{"formula": "monoclinic ordered PbMg0.5Zn0.5Se2", "sg": "Pm", "xc": "HSE06 hybrid DFT", "theoretical band gap [eV]": 2.11}
{"formula": "monoclinic In6NPAs4", "sg": "Pm", "xc": "MS2", "theoretical band gap [eV]": 0.00}
{"formula": "rhombohedral Mg3Cd4S2Se5", "sg": "R3m", "xc": "HSE06 hybrid DFT", "theoretical band gap [eV]": 0.92}
{"formula": "trigonal GeSi5", "sg": "P-3m1", "xc": "HSEsol", "theoretical band gap [eV]": 0.84}
{"formula": "trigonal Sn3S3Se2Te", "sg": "P3m1", "case": "+1.6% (0001) biaxial strain", "xc": "M06-SX", "theoretical band gap [eV]": 0.00}
{"formula": "hexagonal ordered La3In0.5Ga0.5", "sg": "P-6m2", "case": "at p = 3 GPa", "xc": "HSE06 hybrid DFT", "theoretical band gap [eV]": 0.00}
{"formula": "orthorhombic titanium triselenide", "sg": "Cmcm", "case": "at p = 1 GPa", "xc": "HSE06+D3(BJ)", "remark": "doubtful", "theoretical band gap [eV]": 0.28}
{"formula": "orthorhombic Co2O", "sg": "Pnnm", "xc": "HSE06 hybrid DFT", "theoretical band gap [eV]": 0.00}
{"formula": "stannite copper zinc germanium selenide", "sg": "I-42m", "xc": "TPSSh", "theoretical band gap [eV]": 0.53, "experimental value": "Cu2ZnGeSe4 (I-4): band gap = 1.38 eV (powder, diffuse reflectance)"}
{"formula": "trigonal Ti2NbSi3C6", "sg": "P3m1", "xc": "HSE06 hybrid DFT", "theoretical band gap [eV]": 0.00}
{"formula": "monoclinic TiCu2Te3", "sg": "P21/m", "case": "constrained to the Cu2ZrTe3 lattice", "xc": "rVV10", "theoretical band gap [eV]": 0.00}
{"formula": "Cs3RbSe2", "sg": "P-4m2", "case": "on the lattice of Cs3RbS2", "xc": "B3PW91", "theoretical band gap [eV]": 3.20}
{"formula": "rhombohedral CdPb4S2Se3", "sg": "R3m", "case": "at p = 2 GPa", "xc": "HSE06 hybrid DFT", "remark": "doubtful", "theoretical band gap [eV]": 0.77}
{"formula": "trigonal IrRuMoO6", "sg": "P3m1", "xc": "MS1", "theoretical band gap [eV]": 0.00}
{"formula": "WCrSi4C6", "sg": "P3m1", "case": "+0.8% biaxial strain in the (0001) plane", "xc": "DFT (PBEsol)", "theoretical band gap [eV]": 0.00}
{"formula": "hexagonal MoMnP2", "sg": "P63/mmc", "xc": "HSE06 hybrid DFT", "theoretical band gap [eV]": 0.00}
{"formula": "tetragonal SnInLa4Ge4", "sg": "P4/m", "xc": "HSE06 hybrid DFT", "theoretical band gap [eV]": 0.00}
{"formula": "orthorhombic Al6Au6Ti", "sg": "Immm", "xc": "r2SCAN meta-GGA", "theoretical band gap [eV]": 0.00}
{"formula": "α-germanium selenide", "xc": "DD-RSH-CAM", "theoretical band gap [eV]": 1.31, "experimental value": "band gap = 1.16 eV (orthorhombic)"}
{"formula": "SrTa2O6", "sg": "P4/mmm", "xc": "HSE06 hybrid DFT", "theoretical band gap [eV]": 3.56, "experimental value": "SrTa2O6 (Pnma): band gap = 4.4 eV (powder, diffuse-reflection absorption spectroscopy)"}
{"formula": "A15 IrTi3", "case": "uniaxial strain ∥ [001]: -1%", "xc": "r2SCAN meta-GGA", "theoretical band gap [eV]": 0.00, "experimental value": "unstrained IrTi3 (Pm-3n): band gap = 0 eV (a metal, no gap)"}
{"formula": "4Hc-tantalum diselenide", "case": "under +2.25% shear between [11-20] and [0001]", "xc": "r2SCAN+D3(BJ)", "theoretical band gap [eV]": 0.00, "experimental value": "unstrained TaSe2 (phase not stated): band gap = 0 eV (a metal, no gap)"}
{"formula": "InGe2Te3", "sg": "Immm", "xc": "HISS+SOC", "theoretical band gap [eV]": 0.00}
{"formula": "monoclinic BiCuBaS3", "sg": "P21/m", "case": "ε = +1.5% along [010], all other strain components zero", "xc": "HSE06 hybrid DFT", "theoretical band gap [eV]": 1.78}
{"formula": "monoclinic CuPtW2Mo3Ti", "sg": "Pm", "xc": "HSE06 hybrid DFT", "theoretical band gap [eV]": 0.00}
{"formula": "tetragonal Cu2SrSe4", "sg": "I41/a", "case": "+1.2% (001) biaxial strain", "xc": "DFT (PBEsol)", "theoretical band gap [eV]": 0.00}
{"formula": "trigonal Pb7Nb10", "sg": "P-31m", "case": "-2.4% (0001) biaxial strain", "xc": "HISS", "theoretical band gap [eV]": 0.00}
{"formula": "MgBeZn2Se4", "sg": "C2", "xc": "PBE0", "theoretical band gap [eV]": 3.78}
{"formula": "Na2La2SbCl5", "sg": "I4/mmm", "xc": "HSE06+D3(BJ)", "theoretical band gap [eV]": 0.47}
{"formula": "scheelite-type hafnium germanate", "case": "+1.2% (110) biaxial strain", "xc": "HSE06 hybrid DFT", "theoretical band gap [eV]": 6.07}
{"formula": "monoclinic Ga3AgPtPd3La2", "sg": "Cm", "case": "-3% (001) biaxial strain", "xc": "r2SCAN meta-GGA", "remark": "doubtful: it relaxed to a cell whose proportions differ from the given one's by over 8%", "theoretical band gap [eV]": 0.00}
{"formula": "cubic AlRuSr2O6", "sg": "Fm-3m", "case": "-1% (001) biaxial strain", "xc": "HSE06 hybrid DFT", "remark": "not the ground state", "theoretical band gap [eV]": 1.74}